Computed values

[r2SCAN+rVV10 shifted to the HSE06 gap] C8H4BrNO3 (Pna21): n(0) = 1.86, electronic dielectric constant = 3.48, real refractive index (589 nm) = 1.93, long-wavelength birefringence = 0.024, birefringence value (Δn) at λ = 589 nm = 0.019, Abbe value = 16
[r2SCAN shifted to the HSE06 gap] TiCuF6 (P-1, no. 2): n(0) = 1.56, electronic dielectric constant = 2.45, real refractive index (589 nm) = 1.58, long-wavelength birefringence = 0.050, birefringence value (Δn) at λ = 589 nm = 0.052, Abbe value = 52
[r2SCAN shifted to the HSE06 gap] Hg3Cs2F8 (C2/m, no. 12): n(0) = 1.56, electronic dielectric constant = 2.42, real refractive index (589 nm) = 1.58, long-wavelength birefringence = 0.028, birefringence value (Δn) at λ = 589 nm = 0.032, Abbe value = 41
[r2SCAN+U shifted to the HSE06 gap] UNiBiO6 (P-3, no. 147): n(0) = 2.51, electronic dielectric constant = 6.29, real refractive index (589 nm) = 2.67, long-wavelength birefringence = 0.038, birefringence value (Δn) at λ = 589 nm = 0.835, absorption threshold for vertical transitions at α = 1 μm⁻¹ = 1.77 eV
[r2SCAN shifted to the HSE06 gap] LaCuOS (P4/nmm): n(0) = 2.47, electronic dielectric constant = 6.09, real refractive index (589 nm) = 2.60, long-wavelength birefringence = 0.105, birefringence value (Δn) at λ = 589 nm = 0.142, Abbe value = 14
[r2SCAN+U shifted to the HSE06 gap] NbCeO4 (I4_1/a, no. 88): n(0) = 2.04, electronic dielectric constant = 4.17, real refractive index (589 nm) = 2.08, long-wavelength birefringence = 0.053, birefringence value (Δn) at λ = 589 nm = 0.055, Abbe value = 35; vs experiment: NbCeO4 (C2/c): electronic permittivity 4.38 (polycrystal, oscillator fit to infrared reflectivity)
[r2SCAN+rVV10 shifted to the HSE06 gap] Cs3IF2 (Immm, no. 71): n(0) = 1.63, electronic dielectric constant = 2.66, real refractive index (589 nm) = 1.66, long-wavelength birefringence = 0.018, birefringence value (Δn) at λ = 589 nm = 0.020, Abbe value = 37
[r2SCAN+rVV10 shifted to the HSE06 gap] Mg3CdTe4 (P-43m): n(0) = 2.36, electronic dielectric constant = 5.56, real refractive index (589 nm) = 2.53, Abbe value = 9.4, absorption threshold for vertical transitions at α = 1 μm⁻¹ = 2.78 eV, computed optical absorption onset relative to E_g = 0.03 eV
[r2SCAN+rVV10 shifted to the HSE06 gap] C12H19BiN2O4S (Pc, no. 7): n(0) = 1.69, electronic dielectric constant = 2.86, real refractive index (589 nm) = 1.72, long-wavelength birefringence = 0.099, birefringence value (Δn) at λ = 589 nm = 0.113, Abbe value = 30
[r2SCAN shifted to the HSE06 gap] CoBa4I2O12 (R-3m, no. 166): n(0) = 1.95, electronic dielectric constant = 3.82, real refractive index (589 nm) = 1.99, long-wavelength birefringence = 0.036, birefringence value (Δn) at λ = 589 nm = 0.040, Abbe value = 32
[r2SCAN shifted to the HSE06 gap] CaNa2Ge (Pmmn, no. 59): n(0) = 4.12, electronic dielectric constant = 17.0, real refractive index (589 nm) = 3.15, long-wavelength birefringence = 0.155, birefringence value (Δn) at λ = 589 nm = 1.182, absorption threshold for vertical transitions at α = 1 μm⁻¹ = 0.49 eV
[r2SCAN+rVV10 shifted to the HSE06 gap] C6H16N2O6P2Pb (C2/c, no. 15): n(0) = 1.70, electronic dielectric constant = 2.89, real refractive index (589 nm) = 1.72, long-wavelength birefringence = 0.036, birefringence value (Δn) at λ = 589 nm = 0.038, Abbe value = 44